{"compound": "LaYHf2O7", "space_group": "Imma", "method": "PBEsol", "a-axis length [Å]": 7.464, "b lattice parameter [Å]": 7.465, "unit-cell parameter c [Å]": 10.58}
{"compound": "(111)-oriented NaTl-type LiCd surface", "system": "15.3 Å thin film", "method": "LDA (VWN)", "DOS within ~0.2 eV of E_F [states/eV per atom]": 0.468}
{"compound": "niggliite (PtSn)", "system": "neutral Sn_Pt, simulation box of 32 atoms", "method": "PBE", "DOS within ~0.4 eV of E_F [states/eV per atom]": 0.414}
{"compound": "Sn3SSe5", "space_group": "R3", "system": "2D slab, 2 layers thick", "method": "r²SCAN", "computed minimum direct energy gap [eV]": 1.143, "measured": "bulk Sn3SSe5 (alloy, P-3m1): optical gap 1.41 eV (300 K, piezoreflectance)"}
{"compound": "defect chalcopyrite CdAl2Te4", "system": "neutral V_Al (site 2 of 2), simulation box of 35 atoms", "method": "PBE", "remark": "doubtful: the moment doesn't fit the electron count, so bands are partly filled on this k-mesh", "total spin moment m_s of the cell [μ_B]": 0.747, "largest on-site spin moment [μ_B]": 0.097}
{"compound": "3R-WS2", "space_group": "R3m", "system": "sheet, 1 layer", "method": "PBEsol+D3(BJ)-ATM+SOC", "hole effective mass m_h* harmonically averaged over directions [m₀]": 0.355}
{"compound": "(0001)-oriented β-silicon nitride surface", "system": "7.3 Å thin film", "method": "PBE0@PBE", "ionization potential [eV]": 7.07}
{"compound": "(11-20)-oriented LiCuClBr surface", "space_group": "P3m1", "system": "7.8 Å thin film", "method": "WC", "electron affinity (EA) [eV]": 2.48}
{"compound": "(110)-oriented rock-salt scandium bismuthide surface", "space_group": "Fm-3m", "system": "12.6 Å thin film", "method": "PBEsol", "E_vac − E_F [eV]": 4.07}
{"compound": "Ga4AsPSb2", "space_group": "Pm", "system": "Se_P, sublattice concentration 1/4", "method": "r2SCAN+D4", "remark": "doubtful: it includes the strain energy of another functional's geometry", "substitution energy [eV]": 0.45}
{"compound": "Ge3N4", "space_group": "P31c", "system": "C substituting for N (site 3 of 4), 1 in 16", "method": "MACE-MPA-0 (machine-learned potential)", "substitution energy [eV]": 2.32}
{"compound": "Ge3Si3N8", "space_group": "P-6", "system": "Ga substituting for Ge, 1 in 6", "method": "PBEsol", "substitution energy [eV]": 0.93}
{"compound": "(11-20)-oriented PdPtSbI surface", "space_group": "P3m1", "system": "4.2 Å thin film", "method": "PBE", "E_vac − E_F [eV]": 4.42}
{"compound": "WSeS", "space_group": "P-6m2", "system": "Cl substituting for S, 1 in 8", "method": "PET-MAD-S 1.6+D3(BJ) (machine-learned potential)", "substitution energy [eV]": 0.80}
{"compound": "BaHgO2", "space_group": "R-3m", "method": "PBE0@PBE", "computed bandgap [eV]": 4.57}
{"compound": "(110)-oriented WGeSi surface", "space_group": "I4mm", "system": "9.2 Å thin film", "method": "LDA", "DOS within ~0.2 eV of E_F [states/eV per atom]": 0.601}
{"compound": "Al4ZrTiO10", "space_group": "Amm2", "method": "r²SCAN", "Debye temperature (elastic) [K]": 713.8, "maximum zone-centre phonon frequency ω_max of the modelled cell [cm-1]": 875.8}
{"compound": "FeCoNi", "space_group": "P3m1", "method": "LAK", "DOS within ~0.4 eV of E_F [states/eV per atom]": 0.842, "spin polarization ratio near the Fermi energy [%]": -71.42, "largest on-site spin moment [μ_B]": 2.843}
{"compound": "SnGeSe4", "space_group": "P2/m", "system": "2D slab, 4 layers thick", "method": "PBE+D3", "electron affinity (EA) [eV]": 5.64}
{"compound": "ZrSSe", "space_group": "C2/m", "system": "2D slab, 1-layer slab", "method": "r2SCAN+D3(BJ)", "electron affinity (EA) [eV]": 5.17}
{"compound": "AlInGaB3N3P3", "space_group": "P3", "method": "PET-OMat-S+D3(BJ) (machine-learned potential)", "B_0 [GPa]": 152}
{"compound": "rock-salt niobium carbide", "space_group": "Fm-3m", "system": "Cl_C, x_Cl = 25%", "method": "LDA", "DOS within ~0.4 eV of E_F [states/eV per atom]": 0.387}
{"compound": "CuAu-ordered Ga2AsSb", "system": "Si_Ga, sublattice concentration 1/16", "method": "PET-OMat-S (machine-learned potential)", "substitution energy [eV]": 0.89}
{"compound": "Ga2AlN3", "space_group": "P3m1", "system": "(11-20) surface, 4.8 Å film", "method": "SevenNet-l3i5 (machine-learned potential)", "γ_surf [J/m^2]": 1.89}
{"compound": "CdZnSeTe", "space_group": "P3m1", "method": "PBE", "volume [Å³ per atom]": 29.7}
{"compound": "Janus PtSSe", "space_group": "P3m1", "method": "LDA", "mean carrier speed at the Fermi energy [10⁵ m/s]": 4.170}
{"compound": "(001)-oriented Ti2Cu surface", "space_group": "I4/mmm", "system": "21.2 Å thin film", "method": "PBEsol", "E_vac − E_F [eV]": 4.06}
{"compound": "Co2NiSi6", "space_group": "I4/mmm", "method": "LDA", "computed bandgap [eV]": 0.00}
{"compound": "MgZn2O3", "space_group": "P1", "method": "PBE", "a-axis length [Å]": 3.298, "b lattice parameter [Å]": 5.249, "unit-cell parameter c [Å]": 8.699}
{"compound": "(11-20)-oriented Ga2PAs surface", "space_group": "R3m", "system": "7.8 Å thin film", "method": "LDA", "average distance from each atom to its closest neighbor [Å]": 2.347, "vertical distance between the film's topmost and bottommost nuclei [Å]": 6.503, "shortest interatomic distance [Å]": 2.299}
{"compound": "(010)-oriented In3GaSb4 surface", "space_group": "Cm", "system": "6.9 Å thin film", "method": "PBE", "average distance from each atom to its closest neighbor [Å]": 2.784, "vertical distance between the film's topmost and bottommost nuclei [Å]": 5.293, "shortest interatomic distance [Å]": 2.677}
{"compound": "(11-20)-oriented SrCuP surface", "space_group": "P6_3/mmc", "system": "8.3 Å thin film", "method": "r²SCAN", "remark": "doubtful: it includes the strain energy of another functional's geometry", "γ_surf [J/m^2]": 0.97}